Computed values

Task: estimate the PBEsol result for YNbO4 (yttrium niobate) (P2/c, monoclinic).
Answer: volume 12.0 Å³ per atom
Experiment gives YNbO4 (C2/c) a volume of 12.36 Å³/atom (diffraction).

Q: What does r²SCAN give for LiCaSn (P-6m2, hexagonal)?
A: The lattice constant a is 4.900 Å and the lattice constant c is 10.84 Å.

Q: What does PBE give for a neutral vacancy on the oxygen sublattice (VO) (site 2 of 9) in La5YO9 (P3m1, trigonal) (45-atom simulation cell)?
A: The mean outward shift of the defect site's first shell of neighbours is 0.053 Å and the largest shift of a host atom is 0.092 Å.

Task: estimate the PBEsol result for HfZrTi2O8 (Pm) (remark: doubtful: the cell and its end members may not have kept one structure).
Answer: energy of mixing from HfTiO4 and ZrTiO4 in the P21/m structure 0.386 meV/atom

Q: What does rigid-ion Morse (force field) give for GeSiO4 (010) (P21/c, monoclinic) (thickness t = 6.5 Å)?
A: The surface energy is 1.86 J/m².

Q: What does PBE give for perovskite lanthanum scandate (100) (thickness t = 8.6 Å)?
A: The electron affinity is 1.77 eV.

Q: What does PBE give for a platinum substitutional on iron (PtFe) (8-fold site) in Fe5Rh4Co (P4/m, tetragonal) (dopant: Pt, 20%)?
A: The net spin moment of the cell is 17.41 μB and the largest spin moment on one atom is 3.043 μB.

Q: What does PBE give for CoCu (P2/m, monoclinic)?
A: The net magnetic moment is 0.76 μB per atom.

Q: What does PBEsol give for SnGeTe2 (010) (Cm, monoclinic) (thickness t = 6.4 Å)?
A: The ionization potential is 4.52 eV.

Q: What does r²SCAN give for vacancy-ordered double perovskite cesium hexabromoplatinate (110) (Fm-3m, cubic) (thickness t = 7.8 Å)?
A: The electron affinity is 4.78 eV.

Q: What does HSE06@PBE give for a neutral O vacancy (site 5 of 5) in LaAs3O9 (C2221) (26-atom cell)?
A: The computed widest gap near the Fermi level is 4.552 eV and the computed gap between filled and empty levels is 4.552 eV.

Task: estimate the r²SCAN result for rocksalt silicon carbide (001) (thickness t = 12.2 Å) (remark: doubtful: it includes the strain energy of another functional's geometry).
Answer: surface energy 1.46 J/m²
When SiC (hexagonal, P63mc) is measured, the mean surface energy is 3 J/m².

Q: What does PBEsol give for CuIr3 (Pm-3m)?
A: The density of states within about 0.4 eV of the Fermi level is 1.371 states/eV per atom, the shear modulus (Hill average) is 127.3 GPa, the Young's modulus (Hill average) is 337.3 GPa, the highest zone-centre vibration of the computed cell is 212.6 cm⁻¹, the Drude plasma energy (mean over directions) is 6.502 eV and the resistivity times mean free path, ρλ (mean over directions) is 5.085 10⁻¹⁶ Ω m².

Task: estimate the PBE result for a neutral vacancy on the indium sublattice (VIn) (site 3 of 3) in InAlN2 (Cm, monoclinic) (36-atom simulation cell).
Answer: net spin moment of the cell 3 μB and largest spin moment on one atom 0.564 μB

Task: estimate the PBE result for an iron substitutional on nickel (FeNi) in fluorite-type nickel disilicide (sublattice concentration 1/8).
Answer: density of states within about 0.4 eV of the Fermi level 0.221 states/eV per atom

Q: What does rev-vdW-DF2 give for a 2D sheet of Ge2SSe (Pmc21, orthorhombic) (number of layers: 1)?
A: The ionization potential is 4.79 eV.
In experiments on Ge2SSe (alloy, Pnma), the ionisation energy is 5.6 eV (XPS).